SevenNet-l3i5 (machine-learned potential) gives Ag2La (space group Imma) a formation energy of -0.31 eV/atom.
GGA-PBE gives a sheet of BiSbTe3 a formation energy of -0.17 eV/atom.
PET-OMat-S (machine-learned potential) gives WTiSe4 (space group P-6m2) (remark: doubtful: it includes the strain energy of another functional's geometry) a formation energy of -0.75 eV/atom.
GGA-PBE predicts that yttrium niobate (YNbO4) (space group P-4m2) has a formation energy of -2.95 eV/atom.
r²SCAN predicts that Ge2Sc2SeTe4 (space group Cm) has a formation energy of -0.83 eV/atom.
rSCAN gives iron(II) telluride (FeTe) (space group Fm-3m) (remark: not the ground state; doubtful: it includes the strain energy of another functional's geometry) a formation energy of 0.38 eV/atom.
As measured, Y2O3 (C) has a formation enthalpy of -1905.3 kJ/mol (298 K). r²SCAN predicts that Y2O3 (space group P21/m) has a formation energy of -3.86 eV/atom.
GGA-PBEsol predicts that Pb4AuPd3Li4 (space group C222) has a formation energy of -0.33 eV/atom.
GGA-PBE gives Sn2BiKO6 (space group P4/mmm) (remark: doubtful: it includes the strain energy of another functional's geometry) a formation energy of -1.44 eV/atom.
GGA-PBEsol gives W2MoCrC4 (space group Pmm2) a formation energy of -0.15 eV/atom.
MS2 gives Pb4Mg2S5Se (space group P3m1) (remark: doubtful: it includes the strain energy of another functional's geometry) a formation energy of -0.66 eV/atom.
r2SCAN+D3(BJ) predicts that ZnMg5O6 (space group P-3m1) (remark: doubtful: it includes the strain energy of another functional's geometry) has a formation energy of -2.85 eV/atom.
In the lab, Ga2O3 (monoclinic beta, C2/m) shows a formation enthalpy of -1090 kJ/mol. PBEsol+D3(BJ) gives post-perovskite gallium(III) oxide (remark: doubtful: it includes the strain energy of another functional's geometry) a formation energy of -1.77 eV/atom.
MACE-MPA-0 (machine-learned potential) predicts that ZrSnCa2O6 (space group Fm-3m) has a formation energy of -2.75 eV/atom.
As measured, PtCo (P4/mmm) has a formation enthalpy of -25 kJ/mol, or -0.13 eV/atom (thermochemical compilation). vdW-DF-C09 gives L11 PtCo a formation energy of -0.01 eV/atom.
LDA gives Ga6Se7 (space group P21/m) a formation energy of -0.43 eV/atom.